Computed values

1. sublimation Ga2(NEt2)2(tBu)2Cl2(s) → Ga2(NEt2)2(tBu)2Cl2(g), molecular crystal, space group P-1, 1 formula unit per primitive cell: r²SCAN-D4//rev-vdW-DF2 (remark: the same calculation in rev-vdW-DF2 missed its lab check on differences between like compounds) static sublimation energy without vibrational contributions 124.9 kJ mol⁻¹, ΔH_sub(298 K) 122.0 kJ mol⁻¹, D4 vdW part of the vibrationless sublimation energy 81.6 kJ mol⁻¹
2. amorphous SiO2 with 4.1×10¹⁴ OH/cm², reaction O-H* + ZnEt2 → O-ZnEt* + C2H6 (ZnEt2 = diethylzinc) at a full inhibitor layer of (dimethylamino)trimethylsilane (bound by SiMe3(NMe2) + H* → SiC3H9* + C2H7N; 2.8 per nm²), 1.45 nm² cell, gas at 10 Pa: transition-state theory on r²SCAN+rVV10 (remark: not checked against measurements; one patch of a glass that a learned potential made; the slab has a lower form; with estimated vibrations) log10(net TOF / s⁻¹) at 150 °C, without competing reactions -6.3, log10(net TOF / s⁻¹) at 250 °C, without competing reactions -5.4, log10(net TOF / s⁻¹) at 350 °C, without competing reactions -4.8
3. gaseous WS, name: tungsten monosulfide: ωB97M-V//ωB97X-D3(BJ) (remark: the singlet is spin-contaminated, so the true gap is probably about twice this; a ground state's spin is unsure) Eel(S = 0) − Eel(S = 1) 0.41 eV
4. amorphous 3:1:2 indium-gallium-zinc oxide, O atom (bonded to 3 In at 2.06 to 2.14 Å), defect-free, quenched sample 1: DFT-r2SCAN (remark: such values missed their lab check; a learned potential made the glass) ¹⁷O NMR quadrupolar coupling parameter C_Q 4.89 MHz, η (EFG) 0.18
5. bond scission of adsorbed CH2CHCHCH that gives CH2CHCHC* and H* on rhodium (111): RPBE//rev-vdW-DF2 (remark: not checked against measurements) energy of reaction with all species adsorbed separately -0.13 eV
6. aqueous-phase [RuF2(H2O)4], octahedral, singlet: B3LYP-D4/C-PCM with no outer waters Ru–F bond length 2.072 Å, min. Ru–water bond length 2.150 Å, Ru–H2O bond length (max) 2.172 Å
7. Ga2O3 with an amorphous structure, O atom (bonded to 3 Ga; 3.93 Å from the defect) at interstitial H (charge -1; as a hydroxyl; nearest metals Ga at 2.4 Å, Ga at 2.4 Å, Ga at 2.8 Å, Ga at 3.0 Å and Ga at 3.3 Å): LAK on r²SCAN geometries (remark: such values missed their lab check; a learned potential made the glass; metals trap two of the electrons, and in HSE06 such forms are almost never as stable as charge +1; includes a lasting rearrangement of the glass) ¹⁷O NMR quadrupolar coupling parameter C_Q 6.35 MHz
8. ZrO2:(Sc,Ta) in the polar Pca2₁ phase, on 6.25% and 6.25% of cation sites respectively, stress-free, one quasi-random Zr28Sc2Ta2O64 cell: DFT-r2SCAN (remark: not checked against measurements) lattice constant a 5.274 Å, b 5.055 Å, cell parameter c 5.084 Å
9. gaseous MoCl3(NEtMe), name: trichloro(ethylmethylamido)molybdenum: ωB97X-D3(BJ) maximum Hirshfeld atomic spin population for Cl 0.17, Hirshfeld spin population on the NEtMe ligand 0.05
10. Hf0.5Zr0.5O2:(Gd,Nb) in the polar Pca2₁ phase, on 12.5% and 12.5% of cation sites respectively, stress-free, one quasi-random Hf12Zr12Gd4Nb4O64 cell, single domain, axis 1 the long one and 3 along the polarization as counted from fluorite: DFT-r2SCAN (remark: not checked against measurements) stiffness tensor element c44 81 GPa, stiffness tensor element c55 69 GPa, stiffness tensor element c66 110 GPa
11. AlN(10-10) surface with every top-layer Al capped by one NH2 and every top-layer N capped by one H, reaction N-H* + ZnEt2 → N-ZnEt* + C2H6 (first ligand exchange), 0.93 nm² cell: rev-vdW-DF2//r²SCAN+rVV10 (remark: r2SCAN+rVV10 missed its lab check on barriers) activation energy from the adsorbed state 0.66 eV, ETS − E(separated reactants) 0.17 eV, activation energy of the reverse reaction starting from the adsorbed products 1.65 eV, overall activation energy, largest rise from any state to a later one, with desorption included 0.66 eV
12. tungstic oxide in P2_1/c, Ca incorporated on the W sublattice: DD-RSH-CAM (2−/4−) level relative to the valence band maximum 2.46 eV, (2−/4−) level's depth below the conduction band minimum 1.43 eV
13. (111) iridium monosilicide surface in Pnma, outer planes as cut: Si/Ir/Ir/Si at depths of 0.0/0.8/1.1/1.9 Å, axes: 5.6 × 3.3 × 6.3 Å: optB88-vdW//rev-vdW-DF2 (remark: not checked against measurements; the surface reconstructs far from this termination) WF 5.10 eV; vs experiment: IrSi (Pnma): work function = 5.08 eV (photoemission in UHV)
14. amorphous In-Ga-Zn oxide (In:Ga:Zn = 4:2:3), O atom (bonded to 2 In, 1 Ga and 1 Zn; to 2 In and 1 Ga without the defect; 2.63 Å from the defect) at an O vacancy holding one H (charge +1; as H on metal; the missing O was bonded to 1 In, 1 Ga and 1 Zn; nearest metals Ga at 2.0 Å, Zn at 2.0 Å, In at 2.2 Å, In at 3.2 Å and In at 3.3 Å): DFT-r2SCAN (remark: not checked against measurements; a learned potential made the glass; includes a lasting rearrangement of the glass; without the cell's charged background, about 0.2 eV higher per unit of positive charge; with the core hole its sign may differ) initial-state oxygen 1s core-electron binding energy minus its mean value in the film without defects -0.13 eV, initial-state O 1s core-level binding energy shift relative to the same atom in the defect-free structure 0.09 eV
15. β-Si3N4 in P63/m, interstitial Pt, net spin 1 μB at charge -1 and 0 μB at charge -2: HISS (remark: one charge is never the lowest (negative U); such barriers missed their lab check, and real ones can be far lower) height of the crossing point above the initial-state minimum in the configuration coordinate diagram, electron capture at q = -1 0.19 eV, electron capture barrier from Marcus theory (initial charge state -1) 0.20 eV
16. H-passivated Si(110), reaction BCl3(g) + H* → BCl2* + HCl(g) (exchange with a surface group; the two bonds swap partners) at a surface Si atom, 1.25 nm² cell: transition-state theory on r²SCAN+rVV10 (remark: not checked against measurements) log10(rate/s⁻¹) per free site from the gas at 1 Torr, 400 °C -10.4, log10(rate/s⁻¹) per free site from the gas at 1 Torr, 600 °C -7.4, log10(rate/s⁻¹) per free site from the gas at 1 Torr, 800 °C -5.5, log10(rate/s⁻¹) per free site from the gas at 1 Torr, 1000 °C -4.2, log10(k/s⁻¹) from the adsorbed state at 400 °C -1.7, log10(k/s⁻¹) from the adsorbed state at 600 °C 1.5